Ag4MgP2 (P42/mnm) by DFT (r2SCAN) -> V/N 18.6 A^3/atom
L12 PdCu3 (Pm-3m), -1.5% uniaxial strain along [110] by OFR2 -> V/N 12.2 A^3/atom [measured: unstrained PdCu3 (Pm-3m): volume = 12.56 Å³/atom (diffraction)]
L12 TiPd3 (Pm-3m), -2.4% biaxial strain in the (111) plane by hybrid DFT (HSE06) -> V/N 14.2 A^3/atom [measured: unstrained TiPd3 (Pm-3m): volume = 13.94 Å³/atom (diffraction)]
InMoMg2O6 (R3), +2% biaxial strain in the (0001) plane by MS1 -> V/N 11.5 A^3/atom
HfTaW2O8 (C2/m) by DFT-PBEsol -> V/N 11.6 A^3/atom
Cu3SbSe4 (I-42m), +2% uniaxial strain along [001] by OFR2 -> V/N 22.3 A^3/atom [measured: unstrained Cu3SbSe4 (I-42m): volume = 22.59 Å³/atom (diffraction)]
Sn4CuAuPd2 (P312) by DFT-PBEsol -> V/N 20.0 A^3/atom
LuCu2Si (Cmcm) by DFT-PBEsol -> V/N 15.2 A^3/atom
SrAsH (R3m), -1.5% biaxial strain in the (0001) plane by PBEsol+D3 -> V/N 20.6 A^3/atom
NbTaCN (Cm) by DFT-PBEsol -> V/N 10.8 A^3/atom
Co2Ru3Mn (Amm2) by SevenNet-l3i5 (machine-learned potential) -> V/N 12.7 A^3/atom
Au, +2.4% uniaxial strain along [110] by EAM (force field) -> V/N 17.0 A^3/atom [measured: unstrained Au (Fm-3m): volume = 16.88 Å³/atom (293 K, diffraction)]
InKP2S7 (C2), at 2 GPa by DFT-PBEsol -> V/N 22.7 A^3/atom [measured: InKP2S7 (C2) at ambient pressure: volume = 24.74 Å³/atom (diffraction)]
Pd2Cu7 (P-31m) by EAM (force field) -> V/N 12.6 A^3/atom
BTe3O3F15 (P63/m), +3% biaxial strain in the (0001) plane by PET-OMAD-S+D3(BJ) (machine-learned potential) -> V/N 16.3 A^3/atom [measured: unstrained BTe3O3F15 (P63/m): volume = 15.40 Å³/atom (diffraction)]
MgCrMn2B4 (Pmmm) by hybrid DFT (HSE06) -> V/N 8.8 A^3/atom
TiCu2S2Te (Imm2) by WC -> V/N 20.7 A^3/atom
D03-ordered AlFe3, +2% biaxial strain in the (111) plane by DFT (r2SCAN) (remark: doubtful) -> V/N 12.4 A^3/atom
InNi2Co (P4/mmm) by PET-OMat-S (machine-learned potential) -> V/N 13.3 A^3/atom
A15 RhCr3, -0.5% biaxial strain in the (001) plane by r²SCAN+SOC -> V/N 12.0 A^3/atom
Zr2TiHfO2 (P1), at 6 GPa by hybrid DFT (HSE06) -> V/N 14.3 A^3/atom
LuMg2SbO6 (C2/m) by DFT (r2SCAN) -> V/N 11.8 A^3/atom
MgPbSSe (R-3m), R3m order with 12% unlike pairs by DFT (r2SCAN) -> V/N 23.4 A^3/atom
Sr3Mn2O5 (Immm) by DFT-PBEsol -> V/N 13.9 A^3/atom
RhSbS (Pmn21), -1.5% uniaxial strain along [100] by DFT (r2SCAN) -> V/N 19.1 A^3/atom
MnCsCl3 (Pm-3m) by PET-OMat-S (machine-learned potential) -> V/N 27.4 A^3/atom [measured: MnCsCl3 (R3m): volume = 28.11 Å³/atom (diffraction)]
Au2AgK2FrP2 (C2/m) by PET-MAD-S 1.6+D3(BJ) (machine-learned potential) -> V/N 27.6 A^3/atom
Al7CaSr2 (P-4m2) by DFT-PBEsol -> V/N 24.1 A^3/atom
HgMgTe2 (Fdd2) by DFT (r2SCAN) -> V/N 34.6 A^3/atom
Ni3Co5 (Cmmm), +2.25% uniaxial strain along [100] by DFT (r2SCAN) -> V/N 10.7 A^3/atom
Li6PO5I (F-43m) by DFT (LDA) -> V/N 10.8 A^3/atom
B2AsBi (R3m) by DFT (r2SCAN) -> V/N 17.1 A^3/atom